DFT results

Calculations on Ge₃Sb₅ in #99 with PBEsol (remark: doubtful: it includes the strain energy of another functional's geometry) yield a heat of formation of 0.14 eV per atom.

Calculations on InGa₂Al₂P₅ in #44 with vdW-DF-cx yield a mean atomic volume of 21.8 Å3/atom.

Calculations on TiTa₃NbC₅ in #44 (uniaxial [001] strain of +0.75%) with PBE yield a largest Ta–ligand distance in the first coordination shell of 2.248 Å and a mean transverse strain ε_trans of -0.170 %.

Calculations on Al2SeS in P-6m2 (+1.5% biaxial strain in the (0001) plane) with PBEsol+D3(BJ) yield an effective mass of electrons of 0.67 mₑ.

With GFN1-xTB (tight binding), we obtain for GeSi4 in C2/m (+3% uniaxial strain along [010], other dimensions held) an effective mass of electrons of 0.39 mₑ.

With r2SCAN, we obtain for Zn₂SSe in #31 a mean atomic volume of 21.1 Å3/atom.

Calculations on Zn₂SnGeO₆ in #146 with rigid-ion Morse (force field) yield a lowest zone-center optical phonon frequency (negative if imaginary) of 133.8 cm^-1.

Calculations on TiNb in #65 with PBE yield a lowest zone-center optical phonon frequency (negative if imaginary) of 62.99 cm^-1.

Calculations on TaVCN in #157 with PET-OMAD-S (machine-learned potential) yield a bulk modulus K of 291 GPa.

With PBEsol, we obtain for Cu₂PF in #115 an average DOS within approximately ±0.2 eV of the Fermi level of 0.251 states/eV per atom and a ⟨vF⟩ of 6.654 10⁵ m/s.

With LDA, we obtain for Na6SbBi in P-6m2 (+1% uniaxial strain along [0001]) a mean atomic volume of 28.4 Å3/atom.

With LDA, we obtain for Ge2ScGaS5 in P3m1 (at 4 GPa) a mean atomic volume of 17.7 Å3/atom.

With PET-OMat-S+D3(BJ) (machine-learned potential), we obtain for In₄Se₃S in #156 a mean atomic volume of 28.5 Å3/atom.

With LDA, we obtain for MoSbBr in P-6m2 (at 1 GPa) a mean atomic volume of 21.0 Å3/atom.

Calculations on L10 FePt (under 1.5 GPa pressure) with r2SCAN yield a cell parameter a of 2.724 Å, a c lattice constant of 3.721 Å, a theoretical density of 15.09 g/cc, an avg. NN distance rNN of 2.678 Å and a mean Pt-site bond distance (CN = 12) of 2.693 Å. As measured, FePt (P4/mmm) at ambient pressure has a = 2.724, c = 3.72 Å (X-ray diffraction). As measured, FePt (tetraferroplatinum, P4/mmm) at ambient pressure has a density of 15.07 g/cm³.

With GFN1-xTB (tight binding), we obtain for SnSi₃ in #156 (under 1 GPa pressure) a lowest zone-center optical phonon frequency (negative if imaginary) of 50.89 cm^-1.

With PBEsol, we obtain for MgCd4Se3Te2 in R3m (remark: doubtful: the gap is so narrow that the bands may be inverted) an effective mass of electrons of 0.06 mₑ.

Calculations on ReVS₄ in #164 with r2SCAN+rVV10 yield a magnetization M of 0.21 μ_B/atom.

Calculations on TiSiSb₂O in #8 with PBEsol yield an average DOS within approximately ±0.4 eV of the Fermi level of 0.413 states/eV per atom.

Calculations on SiGe₅N₈ in #6 (+0.75% (010) biaxial strain) with BLYP (remark: doubtful) yield a hole effective mass (harmonic mean over directions) of 3.954 mₑ.

With PBEsol, we obtain for HfNbTi₂Si₄ in #47 an average DOS within approximately ±0.2 eV of the Fermi level of 0.557 states/eV per atom.

Calculations on CuSbOS in R3m (at 8 GPa) with PBEsol+D3 yield a calculated energy gap of 0.59 eV.

With PBEsol, we obtain for Ti₂NbTa₂C₅ in #160 (uniaxial [0001] strain of -1%) a mean atomic volume of 10.5 Å3/atom.

Calculations on Cu₄CdZnSn₂S₈ in #111 (-0.5% (001) biaxial strain) with HSE06 yield a calculated energy gap of 1.16 eV.